Sn₂Pb₃Si₃ (space group P3m1, No. 156), substitutional P impurity at the Si site (P_Si) (site 1 of 3), 16.7% P by LDA => a-axis length 4.403 angstrom, c-axis length 14.26 angstrom, doped-site bond distance d_avg, averaged over the 4 nearest neighbours 2.591 angstrom, lattice volume change on a per-atom basis 0.601 %
CaInAl₂As (space group P3m1, No. 156), (112̄0) face, 6.6 Å film by GGA-PBE => average distance from each atom to its closest neighbor 2.734 angstrom, film thickness measured between the outermost atomic centers 5.414 angstrom, shortest interatomic contact 2.571 angstrom
ScInGaN3 (space group P3m1), Zn substituting for Ga, 1 in 4 by GGA-PBE => substitution energy E_sub 2.08 eV
C15 ZrNi₂, neutral Ni-on-Zr antisite (Ni_Zr), 24-atom cell, Ni-rich by r²SCAN (remark: doubtful: it includes the strain energy of another functional's geometry) => ΔEf -1.43 eV
ScAuGe (space group P6₃mc, No. 186), neutral Au-on-Sc antisite (Au_Sc), 36-atom cell by LDA => DOS within ~0.4 eV of EF 0.261 states/eV per atom
Ce₂NAs, (112̄0) slab, about 8 Å thick (on the ordered crystal's own axes), with La for the outermost Ce by GGA-PBEsol => average distance from each atom to its closest neighbor 2.462 angstrom, geometric thickness (center to center of the outermost atoms) 6.480 angstrom, distance from a substituted site to the nearest host atom in the film 2.389 angstrom
Nb₃Sb (space group Pm3̄n, No. 223) by PET-OMat-S (machine-learned potential) => average volume per atom 18.8 Å³ per atom [observed: volume = 18.24 Å³/atom (diffraction)]
HfSi₇C₈ (space group Pm, No. 6), neutral C-site vacancy (V_C) (site 7 of 8), 32-atom cell, from the pure elements by r²SCAN => ΔEf 2.22 eV
SrSnO3 (space group R-3), Al substituting for Sn, 1 in 6 by GGA-PBEsol => total magnetic moment per cell 1 μ_B, largest local spin magnetic moment μ_spin 0.143 μ_B
CdHgS₂ (space group P3m1, No. 156), (112̄0) face, 4.2 Å film by PBE+D3(BJ) => E_surf 0.42 J m⁻²
InGaNAs (space group R3m), (11-20) surface, 7.4 Å film by LDA => CBM depth below vacuum 4.71 eV
elemental sulfur (space group Pm3̄m, No. 221), (112̄0) face, 5.3 Å film by GGA-PBEsol => E_surf 0.24 J m⁻²
KFeSe₂ (space group C2/c, No. 15), (001) face, 10.4 Å film by GGA-PBE (remark: not the ground state) => spin polarization ratio near the Fermi energy -17.98 %, largest local spin magnetic moment μ_spin 2.321 μ_B
InGaZnO4 (space group R3m) by GGA-PBEsol => computed Eg (direct) 1.214 eV [observed: InGaZnO4 (R-3m): band gap = 3.27 eV (powder, optical gap)]
CaMgSi (space group P-6m2) by PET-MAD-S 1.6 (machine-learned potential) (remark: doubtful: it relaxed to a cell whose proportions differ from the given one's by over 8%) => average volume per atom 24.5 Å³ per atom [observed: CaMgSi (Pnma): volume = 22.68 Å³/atom (100 K, diffraction)]
Cu₂InAlO₄ (space group P3̄m1, No. 164), (101̄0) face, 8.0 Å film by MACE-MPA-0 (machine-learned potential) => E_surf 0.52 J m⁻²
InMnO3 (space group P63/mmc), neutral O vacancy (3-fold site), 30-atom cell by GGA-PBEsol (remark: not the ground state) => DOS within ~0.4 eV of EF 0.195 states/eV per atom, spin polarization ratio near the Fermi energy 0.23 %, total magnetic moment per cell 23.14 μ_B, largest local spin magnetic moment μ_spin 3.614 μ_B
PdNiSi₂ (space group Pmc2₁, No. 26), (010) face, 5.9 Å film by GGA-PBE => average distance from each atom to its closest neighbor 2.354 angstrom, film thickness measured between the outermost atomic centers 4.804 angstrom, shortest interatomic contact 2.320 angstrom
ZrRuN₂ (space group R3̄m, No. 166) by MACE-MPA-0 (machine-learned potential) => average volume per atom 10.9 Å³ per atom
Zr₂CSi (space group Pmc2₁, No. 26), neutral C-on-Si antisite (C_Si), 32-atom cell by GGA-PBEsol => DOS within ~0.4 eV of EF 0.323 states/eV per atom
SnSi4C5 (space group Cm), neutral F interstitial, 30-atom cell, from the pure elements by GGA-PBEsol => ΔEf 1.19 eV
Pd₅Pt₃Ge₄Si₄ (space group Pm, No. 6) by GGA-PBEsol => DOS within ~0.4 eV of EF 0.275 states/eV per atom, excess enthalpy over a mechanical mixture of Pm Pt₂GeSi and Pm Pd₂GeSi -13.22 meV per atom
Cd₅Se₂Te₃ (space group Cm, No. 8), (010) face, 9.1 Å film by GGA-PBE => average distance from each atom to its closest neighbor 2.699 angstrom, film thickness measured between the outermost atomic centers 7.525 angstrom, shortest interatomic contact 2.626 angstrom
Sc₂InN₃ (space group C2/m, No. 12), (100) face, 4.7 Å film by LDA => average distance from each atom to its closest neighbor 2.166 angstrom, film thickness measured between the outermost atomic centers 3.209 angstrom, shortest interatomic contact 2.119 angstrom